Formula  Space group  System  Method  Result  expt.
CaBe$_{2}$N$_{2}$  No. 140  -  r²SCAN  unit-cell parameter a 5.534 Å; lattice constant c 6.843 Å  a = 5.561, c = 6.88 Å (diffraction)
Pd$_{5}$Al$_{2}$  No. 15  -  PET-MAD-S 1.6 (machine-learned potential)  volume 14.7 Å3/atom  -
YNi$_{2}$In  No. 194  (10$\bar{1}$0) surface, 11.3 Å thick  rMS-RPBEl  workfunction 3.28 eV  -
1T-niobium disulfide  -  -  GFN1-xTB (tight binding)  density of electronic states g(E) within roughly 0.4 eV on either side of the Fermi level 0.940 states/eV per atom  -
trigonal Na$_{3}$InCl$_{6}$  -  (0001) surface, 12.4 Å thick  LDA  VBM depth below vacuum 8.54 eV  -
Pt4Pd5Zn4  I4/m  -  r²SCAN  density of electronic states g(E) within roughly 0.4 eV on either side of the Fermi level 0.609 states/eV per atom  -
HfGe3O8  P2/m  -  TASK  computed maximum gap around the Fermi energy 3.098 eV; computed ε(lowest unoccupied) − ε(highest occupied) 3.098 eV  -
PtCaH4  -  film with its surfaces parallel to the (001) planes, slab thickness of about 10 Å, surface indexed in the ordered cell  r²SCAN  EA 4.36 eV  -